At the PBEsol level, rhombohedral Mg2Pt3Si (space group R-3m) shows a K0 of 168 GPa.
In the lab, InCuO2 (R-3m) shows a volume of 13.60 Å³/atom (diffraction). According to PBEsol, delafossite InCuO2 (space group R-3m) has a V/N of 13.7 Å3/atom.
At the HSE06 level, hexagonal Y3AuAl3Ge2 (space group P-62m) shows a V/N of 20.3 Å3/atom.
At the PET-OMat-S (machine-learned potential) level, tetragonal Lu4Au3Li (space group P4/mmm) (remark: without LO-TO splitting) shows a highest phonon wavenumber at q = 0 (without LO–TO splitting) of 332 cm^-1.
According to HSE06, Cd2SrWO6 (space group C2/m) has a calculated VBM–CBM gap of 3.39 eV.
According to PBEsol, tetragonal SiS2 has a minimum optical phonon frequency ω_min at the Γ point (imaginary modes negative) of 115.6 cm^-1, a Tr(κL)/3 at 300 K of 10.59 W/m·K, a lattice thermal conductivity perpendicular to the c axis at 300 K of 9.495 W/m·K, a lattice thermal conductivity κL along c at 300 K of 12.78 W/m·K and an isotropic average of the lattice thermal conductivity tensor at 300 K in the absence of isotopic disorder of 10.76 W/m·K.
According to HISS, anti-CdI2-type Ti2O (space group P-3m1) (+2% uniaxial strain along [1-100], other dimensions held) has a calculated VBM–CBM gap of 0.00 eV.
Experimentally, RbH (Fm-3m) has an optical gap of 4.91 eV (at an unstated temperature, by optical transmission). At the HSE06 level, hexagonal RbH (space group P63/mmc) shows a calculated lowest direct band-gap energy E_dir of 3.773 eV.